Calculated properties

Task: estimate the GGA-PBEsol result for MgZnW2O8 [P2].
Answer: formation energy -2.24 eV per atom

Q: What does GGA-PBE give for orthorhombic TaNbCN [Pmm2] (ε_[010] = +1%, uniaxial)?
A: The density of states within about 0.2 eV of the Fermi level is 0.538 states/eV per atom, the energy relative to the unstrained cell is 2.532 meV/atom and the uniaxial stress, positive in tension is 7.314 GPa.

Q: What does GGA-PBE give for GeHf2O6 [C2]?
A: The elastic Debye temperature is 191.1 K.

Q: What does PET-OMat-S (machine-learned potential) give for cubic SiSn [Pm-3m]?
A: The volume is 21.5 Å³ per atom.

Task: estimate the MACE-MPA-0 (machine-learned potential) result for cubic La2FeTiO6 [Fm-3m].
Answer: volume 12.5 Å³ per atom

Experiment gives MgS (Fm-3m) a density of 2.68 g/cm³ (pycnometry).
Task: estimate the GGA-PBEsol result for MgS [P63mc].
Answer: density 2.077 g/cm³, mean distance to the nearest neighbour 2.445 Å, lattice constant a 4.001 Å, lattice constant c 26.01 Å and mean distance from the Mg site to its 4 nearest neighbours 2.446 Å

Task: estimate the LDA result for tetragonal LiBeAs [P4/nmm] (ε_[100] = +1%, uniaxial).
Answer: hole mass (harmonic mean over directions) 0.286 m_e, energy relative to the unstrained cell 0.639 meV/atom and uniaxial stress, positive in tension 1.571 GPa

Q: What does SevenNet-l3i5 (machine-learned potential) give for rhombohedral YInN2 [R-3m]?
A: The formation energy is -0.77 eV per atom.

Q: What does GFN1-xTB (tight binding) give for rhombohedral SnSi6C7 [R3m]?
A: The electron effective mass is 0.76 electron masses.

Task: estimate the PET-OMat-S (machine-learned potential) result for Ni3Sn3Si [Cm].
Answer: formation energy -0.21 eV per atom

Task: estimate the GGA-PBEsol result for tetragonal PbSn4Se5 [I4/mmm] ((001)-plane biaxial strain: +1.6%).
Answer: strain normal to the (001) plane -0.256 %

Q: What does PET-MAD-S 1.6 (machine-learned potential) give for TaNb2P3 [P3m1]?
A: The lowest optical phonon at the zone centre (negative if imaginary) is -63.76 cm⁻¹.

Task: estimate the HSE result for Ba2CoVO6 [Pmm2].
Answer: largest spin moment on one atom 2.576 μB

Q: What does GGA-PBEsol give for trigonal Zn3STe2 [P3m1]?
A: The volume is 24.8 Å³ per atom.

Q: What does GGA-PBEsol give for ZnMn2O4 [I41/amd] (-1.2% uniaxial strain along [001]) (remark: not the ground state)?
A: The magnetic moment is 1.14 μB per atom.

Q: What does LDA (VWN) give for rhombohedral Li2Ni3F8 [R-3m]?
A: The largest spin moment on one atom is 1.646 μB.

Task: estimate the r²SCAN result for CsPbBrCl2 perovskite [P4/mmm] ((100)-plane biaxial strain: -2%).
Answer: electron effective mass 0.21 electron masses

Task: estimate the HSE result for monoclinic SnPbSeTe [P2_1/m] ((100)-plane biaxial strain: +2.4%) (remark: doubtful: the step to a band edge, which was taken from another method's bands, may not hold here).
Answer: computed smallest direct gap 0.577 eV

Task: estimate the PBE+D3(BJ) result for trigonal Mo2SSe3 [P-3m1].
Answer: lattice constant a 3.244 Å, lattice constant c 25.14 Å, density 6.679 g/cm³ and mean distance to the nearest neighbour 2.486 Å

Q: What does SevenNet-l3i5 (machine-learned potential) give for tetragonal Cu2NiSnS4 (copper nickel tin sulfide) [I-4] ((001)-plane biaxial strain: -0.75%)?
A: The volume is 19.4 Å³ per atom.

In the lab, CoSb2O4 (P42/mbc) shows an ordered moment of 3.73 μB (for Co).
Q: What does GGA-PBE give for tetragonal CoSb2O4 [P4_2/mbc]?
A: The largest spin moment on one atom is 2.566 μB.

Task: estimate the r²SCAN result for monoclinic Ge2STe [Cm] ((001)-plane biaxial strain: +2%).
Answer: lattice constant b 4.082 Å, lattice constant c 13.11 Å, density 4.996 g/cm³, mean distance to the nearest neighbour 2.572 Å, shortest distance from Te to its first shell of neighbours 2.777 Å and longest distance from Te to its first shell of neighbours 3.404 Å

Q: What does PBE+U give for monoclinic CaCr4O7 [C2/c]?
A: The magnetic moment is 1.00 μB per atom.

Task: estimate the PET-OMat-S (machine-learned potential) result for trigonal GaAl2BBi4 [P3m1].
Answer: formation energy 0.37 eV per atom

Task: estimate the rSCAN result for Al6AsP2Sb3 [Cm] (+1.6% uniaxial strain along [001]) (remark: doubtful: it includes the strain energy of another functional's geometry).
Answer: energy relative to the unstrained cell 3.984 meV/atom

Task: estimate the GGA-PBE result for orthorhombic Pb2TiSnO6 [Pmm2].
Answer: lowest optical phonon at the zone centre (negative if imaginary) -30.05 cm⁻¹, mean electronic relative permittivity 6.268 and long-wavelength refractive index (mean over directions) 2.504

Task: estimate the SCAN result for orthorhombic TiGeO4 [Cmmm] (remark: doubtful: it includes the strain energy of another functional's geometry).
Answer: formation energy -2.62 eV per atom

Experiment gives unstrained HfO2 (monoclinic, P21/c) a smallest direct gap of 5.61 eV (powder, 300 K, diffuse reflectance).
Q: What does SCAN give for tetragonal hafnium oxide (+4.5% [100]/[001] shear strain)?
A: The computed smallest direct gap is 5.415 eV.

Q: What does r2SCAN+rVV10 give for trigonal TaSnSe4 [P-3m1]?
A: The density of states within about 0.2 eV of the Fermi level is 0.329 states/eV per atom.

Q: What does GGA-PBE give for tetragonal TiFePt3Ni3 [P-4m2] (at the lattice parameters of CoFePt3Ni3)?
A: The density of states within about 0.2 eV of the Fermi level is 0.526 states/eV per atom, the spin polarisation near the Fermi level is -62.94 % and the largest spin moment on one atom is 3.197 μB.

Q: What does GGA-PBEsol give for a sheet of WTeO6 (remark: doubtful: it includes the strain energy of another functional's geometry)?
A: The formation energy is -1.31 eV per atom.

Task: estimate the r²SCAN result for GeSiO4 [P21] (-1.5% biaxial strain in the (001) plane).
Answer: energy relative to the unstrained cell 1.133 meV/atom and mean in-plane stress, positive in tension -0.864 GPa